DFT results

compound  symmetry  functional  result  measured
hexagonal magnesium iodide (MgI2)  P6_3/mmc  PET-OMat-S (machine-learned potential)  G_Hill 7.11 GPa; VRH Young's modulus 19.17 GPa  -
tetragonal TiWRuNi  P4mm  PET-OMat-S (machine-learned potential)  G_Hill 76.45 GPa; VRH Young's modulus 204.2 GPa; elastic stiffness c11 288.1 GPa; elastic stiffness c12 189.7 GPa; elastic stiffness c13 166.6 GPa; elastic stiffness c33 255.0 GPa  -
cubic CoMgTi4O8  F-43m  PET-OMat-S (machine-learned potential)  G_Hill 60.14 GPa; VRH Young's modulus 158.5 GPa; elastic stiffness c11 211.3 GPa; elastic stiffness c12 112.0 GPa; elastic stiffness c44 68.33 GPa; Poisson's ratio (Hill) 0.318  -
cubic ordered Mg0.75Hg0.25  Pm-3m  PET-OMat-S (machine-learned potential)  G_Hill 13.86 GPa; VRH Young's modulus 37.46 GPa; elastic stiffness c11 50.33 GPa; elastic stiffness c12 37.95 GPa; elastic stiffness c44 23.56 GPa; Poisson's ratio (Hill) 0.352  -
trigonal ordered CaCl1.5Br0.5  P3m1  PET-MAD-S 1.6+D3(BJ) (machine-learned potential)  G_Hill 10.20 GPa; VRH Young's modulus 25.76 GPa; elastic stiffness c11 50.05 GPa; elastic stiffness c12 11.56 GPa; elastic stiffness c13 8.77 GPa; elastic stiffness c33 20.30 GPa  -
MnP-type cobalt arsenide  -  SevenNet-l3i5 (machine-learned potential)  G_Hill 49.67 GPa; VRH Young's modulus 134.6 GPa; Poisson's ratio (Hill) 0.355; isotropic aggregate VP 5.168 km/s; polycrystalline shear wave velocity 2.451 km/s; Debye temperature derived from elastic moduli 345.3 K  Debye temperature = 397 K (orthorhombic MnP-type, single crystal, calorimetric, heat capacity)
Mg3ZnSi4As8  P1  MACE-MPA-0+D3(BJ) (machine-learned potential)  G_Hill 22.76 GPa; VRH Young's modulus 61.64 GPa  -
CdCl2-type magnesium dichloride  -  PET-MAD-S 1.6+D3(BJ) (machine-learned potential)  G_Hill 14.42 GPa; VRH Young's modulus 35.79 GPa; elastic stiffness c11 78.37 GPa; elastic stiffness c12 18.40 GPa; elastic stiffness c13 7.06 GPa; elastic stiffness c33 23.45 GPa  -